alpha-gallium fluoride
functional: GGA-PBEsol
volume: 12 Å³ per atom
experiment: volume = 11.77 Å³/atom (293 K, diffraction)

tetragonal Sr₂HfTiO₆ (space group #87), +1.5% (001) biaxial strain
functional: GGA-PBE
volume: 13 Å³ per atom

trigonal Sn₂GeTe₃ (space group #164)
functional: GGA-PBEsol
volume: 29 Å³ per atom

monoclinic Ca₂CrP₂O₉ (space group #11)
functional: PBE+U
volume: 12 Å³ per atom